At the PBEsol level, Co7Pt (space group P-6m2) shows a density of states within about 0.2 eV of the Fermi level of 0.836 states/eV per atom, a spin polarisation near the Fermi level of -60.15 % and a largest spin moment on one atom of 1.675 μB. At the WC level, Ag3 La1 Y1 Zn1 (space group Cm, #8) (+2% (100) biaxial strain) shows a density of states within about 0.2 eV of the Fermi level of 0.763 states/eV per atom. At the N12-SX level, Hf1 Ru1 Si1 (space group P-62m, #189) shows a density of states within about 0.2 eV of the Fermi level of 0.291 states/eV per atom. At the LDA level, Rh5Cu3 (space group Cmmm) shows a density of states within about 0.2 eV of the Fermi level of 1.362 states/eV per atom. Measurements on Cu2 Ge1 Mn1 S4 (Pmn21) find an ordered moment of 4.3 μB (for Mn, neutron diffraction). According to LDA, Cu2 Ge1 Mn1 S4 (space group I-42m, #121) has a density of states within about 0.2 eV of the Fermi level of 0.104 states/eV per atom, a spin polarisation near the Fermi level of 7.26 % and a largest spin moment on one atom of 4.111 μB. At the LDA level, Lu3 Ni2 Pd1 (space group P4/mmm, #123) shows a density of states within about 0.2 eV of the Fermi level of 0.585 states/eV per atom. At the r²SCAN+SOC level, C1 Hf1 N3 Ti3 (space group P4/mmm, #123) (+3% uniaxial strain parallel to [110]) shows a density of states within about 0.2 eV of the Fermi level of 0.389 states/eV per atom. According to HSE06, Ba2 P2 Sn1 (space group Immm, #71) has a density of states within about 0.2 eV of the Fermi level of 0.131 states/eV per atom. According to rMS-RPBEl, Hf1 Se2 Te2 Zr1 (space group P-3m1, #164) has a density of states within about 0.2 eV of the Fermi level of 0.252 states/eV per atom. According to PBEsol, Hf2 N4 Zr3 (space group P-3m1, #164) (-1.5% (0001) biaxial strain) (remark: doubtful: the average over energy may be far from the value at the Fermi level itself, and can even change the other way) has a density of states within about 0.2 eV of the Fermi level of 0.440 states/eV per atom. According to r2SCAN, Au1 Pd1 V2 (space group P4/mmm, #123) (lattice parameters set to V<sub>2</sub>PdCu values) has a density of states within about 0.2 eV of the Fermi level of 0.868 states/eV per atom, a mean Fermi velocity of 3.481 10⁵ m/s, a shear modulus (Hill average) of 127.3 GPa, a Young's modulus (Hill average) of 338.1 GPa, an elastic constant C11 of 423.4 GPa and an elastic constant C12 of 345.9 GPa. At the SG4 level, Hf1 S4 Se2 Sn2 (space group C2/m, #12) (lattice parameters set to Sn<sub>2</sub>PtS<sub>4</sub>Se<sub>2</sub> values) shows a density of states within about 0.2 eV of the Fermi level of 0.075 states/eV per atom. At the LDA level, Ti<sub>2</sub>AlN MAX phase (-0.8% uniaxial strain parallel to [0001]) shows a density of states within about 0.2 eV of the Fermi level of 0.461 states/eV per atom. At the N12 level, La2Rh4PtBi3 (space group P-4m2) shows a density of states within about 0.2 eV of the Fermi level of 0.521 states/eV per atom. According to r2SCAN, Bi2 Ca1 Hg2 Na2 (space group R-3m, #166) (+2% (0001) biaxial strain) has a density of states within about 0.2 eV of the Fermi level of 0.314 states/eV per atom and a mean in-plane stress, positive in tension of 1.320 GPa. At the HISS level, Ag1 Nb8 (space group I4/mmm, #139) shows a density of states within about 0.2 eV of the Fermi level of 0.768 states/eV per atom.